Computed values

Crystal  Symmetry  Case  Functional  Remark  Result  experiment
(1 2 3)-oriented Cu3 Ga8 Mg3 surface  Immm, #71  -  DFT-r2SCAN  -  γ_surf 0.87 J/m²  -
Hf1 Mn1  Pm-3m, #221  -  DFT-r2SCAN  -  theoretical density 10.90 g/cm3; E_hull (compound itself excluded from the hull) 138 meV per atom; atomisation energy per atom 4.84 eV atom⁻¹; DOS(EF) 1.65 per eV per atom  -
Ag1 Ba2 Cl1 O2  R-3m, #166  -  AFQMC on cohesion (against r2SCAN+rVV10)  -  AFQMC correction to the cohesive energy -0.22 eV atom⁻¹  -
Co2 Ga3 Ti3  P6_3/mcm, #193  -  DFT-PBEsol  -  theoretical density 7.06 g/cm3; E_hull (compound itself excluded from the hull) 146 meV per atom; DOS(EF) 1.42 per eV per atom  -
Cd4 Ho1  Imma, #74  -  DFT-r2SCAN  -  theoretical density 8.91 g/cm3; E_hull (compound itself excluded from the hull) 22 meV per atom; DOS(EF) 0.55 per eV per atom  -
Fe2 Hf3 Si3  Cmcm, #63  double counting: fixed, bands: pbesol, kelvin: 600  PBEsol+DMFT at 600 K with a fixed double counting, paramagnetic  -  DMFT gap in the paramagnetic phase 0.0 eV; DMFT mass enhancement 1.24; Sommerfeld parameter γ per f.u. in dynamical mean-field theory (DMFT) 18.6 mJ/(mol K²); maximum persistent local magnetic moment along one axis in the paramagnetic state (DMFT) 0.31 Bohr magnetons; largest instantaneous local magnetic moment along one axis from DMFT 1.73 Bohr magnetons  -
Fe2 O5 Sr2  Fmmm, #69  -  UppASD on a fit to orders in HSE06  -  Néel temperature used in the spin-dynamics simulation 636 K; frequency at the top of the magnon spectrum at 300 K 19.4 THz; line width Δν of the topmost magnon mode at 300 K 1.5 THz  -
Ba2 O5 Se1  I4mm, #107  -  DFT-r2SCAN  -  theoretical density 5.25 g/cm3; E_hull (compound itself excluded from the hull) 28 meV per atom; atomisation energy per atom 4.67 eV atom⁻¹  -
Hf1 I6 V1  R3, #146  -  r2SCAN+U  the magnetic order is undecided  highest magnetic moment on any atom 2.69 Bohr magnetons; magnetization 0.11 T; energy by which FM order is favored over the best competing order 0.0 meV per magnetic atom  -
YCdIn  P-3m1  -  the RPA on formation and cohesion (on r2SCAN's orbitals)  -  atomisation energy per atom within the random phase approximation (RPA) 3.05 eV atom⁻¹; RPA energy of formation ΔEf -0.467 eV atom⁻¹  -
(10-11)-oriented Ru3 Ta1 surface  P-6m2, #187  -  DFT-r2SCAN  -  γ_surf 2.70 J/m²  -
Eu2HoTaO6  P21/c  -  DFT-r2SCAN  -  shear elastic modulus 77 GPa; Young's modulus (Y) 199 GPa  -
Ni2 O6 Sr3  I4/mmm, #139  -  PBEsol+DMFT at 600 K, paramagnetic  -  DMFT mass enhancement 3.05; Sommerfeld parameter γ per f.u. in dynamical mean-field theory (DMFT) 72.4 mJ/(mol K²); largest instantaneous local magnetic moment along one axis from DMFT 1.43 Bohr magnetons; maximum persistent local magnetic moment along one axis in the paramagnetic state (DMFT) 0.89 Bohr magnetons; calculated energy gap of the paramagnetic state from dynamical mean-field theory 0.0 eV  -
F6 Ni1 Pb1  R-3, #148  -  DFT-r2SCAN  -  average volume per atom 13.4 Å³/atom  volume = 13.71 Å³/atom (diffraction)
KIrP  Cmce  -  r2SCAN+rVV10  -  net magnetic moment μ 0.00 μB per atom  -
(0 0 1)-oriented tellurium dibromide surface  P1, #1  -  r2SCAN+rVV10  -  γ_surf 0.12 J/m²  -
(1 0 1)-oriented Ge1 Ni2 P1 surface  Pbcm, #57  no spin  DFT-r2SCAN  -  E_vac − EF 5.04 eV  -
wurtzite zinc telluride  -  -  HSE06+D3  -  E_f -0.52 eV atom⁻¹  ZnTe (F-43m): formation enthalpy = -119 kJ/mol (at 298 K)
Fe3Pt4Al  Pmmm  -  DFT-r2SCAN  -  theoretical density 14.43 g/cm3; E_hull (compound itself excluded from the hull) 24 meV per atom; atomisation energy per atom 5.55 eV atom⁻¹; DOS(EF) 0.48 per eV per atom  -
Fe1 Ni3 S4  C2/m, #12  reaction: anode_Li  the RPA on a reaction (on r2SCAN's orbitals, with some energies from r2SCAN)  from its rivals  average discharge voltage to a 0.05 V cutoff vs. Li metal (RPA) 1.96 V  -
Al1 La2 Ni4 Si3  P-4m2, #115  -  DFT-r2SCAN  -  average volume per atom 16.4 Å³/atom  -
Cd1 Mg4 O5  C2/m, #12  -  DD-RSH-CAM with spin-orbit coupling  -  calculated bandgap energy 6.04 eV  -
Eu1 Ga3 Ni2  Cmcm, #63  -  DFT-r2SCAN  -  net magnetic moment μ 0.00 μB per atom  -
cubic beryllium nitride  -  -  DFT-r2SCAN  -  E_f -1.22 eV atom⁻¹  formation enthalpy = -558.6 kJ/mol (298 K)